Task: estimate the PBEsol result for Zr5Se4 (I4/m) (-2% uniaxial strain along [110]).
Answer: volume 21.3 Å³/atom

Q: What does PBEsol give for magnesium metasilicate post-perovskite (uniaxial strain ∥ [100]: -1.2%)?
A: The volume is 8.1 Å³/atom.
Experiment gives unstrained MgSiO3 (Pbca) a volume of 10.43 Å³/atom (diffraction).

Q: What does HISS+SOC give for AsTe (Fm-3m) (uniaxial strain ∥ [001]: +1%)?
A: The volume is 25.2 Å³/atom.

Q: What does PET-OMAD-S (machine-learned potential) give for Sc5In2N7 (C2/m) (C2/m order with 33% unlike pairs)?
A: The volume is 11.6 Å³/atom.